DFT results

Task: estimate the r²SCAN+rVV10 result for tungsten sulfide (WS4) in C2/c, no. 15.
Answer: crystallographic density D_x 4.42 g/cm3, E_compound − E_competing phases 242 meV atom⁻¹ and cohesive energy (E_coh) 4.45 eV atom⁻¹

Task: estimate the DFT (r2SCAN) result for iron cobalt gallium telluride (Fe2Co2GaTe) in P-6, no. 174.
Answer: E_form 0.03 eV atom⁻¹

Task: estimate the r²SCAN+rVV10 result for In2Sr3Ba6As6Te3 in Aem2, no. 39.
Answer: crystallographic density D_x 5.06 g/cm3, E_compound − E_competing phases 54 meV atom⁻¹ and cohesive energy (E_coh) 3.95 eV atom⁻¹

Task: estimate the DFT (r2SCAN) result for the (100) surface of SrNd2Os3Si9 in Fmm2.
Answer: surface energy σ 1.44 J m⁻²

Q: What does HSEsol give for sodalite-type C4A3?
A: The average volume per atom is 14.5 Å³ per atom.
Experiment gives it a volume of 15.12 Å³/atom (diffraction).

Task: estimate the DFT (r2SCAN) result for thallium calcium indium telluride (TlCa3InTe4) in P3m1, no. 156.
Answer: crystal elongation from the Wulff construction 1

Task: estimate the DFT (r2SCAN) result for a (0001) slab of lead magnesium titanium oxide (PbMg3Ti4O12) in R-3, no. 148.
Answer: surface energy σ 0.03 J m⁻²

Task: estimate the DFT (r2SCAN) result for Ag3AsS3 in R3c.
Answer: crystallographic density D_x 5.41 g/cm3, E_compound − E_competing phases -6 meV atom⁻¹ and cohesive energy (E_coh) 3.07 eV atom⁻¹
In the lab, Ag3AsS3 (R3c) shows a density of 5.57 g/cm³ (proustite, 298 K).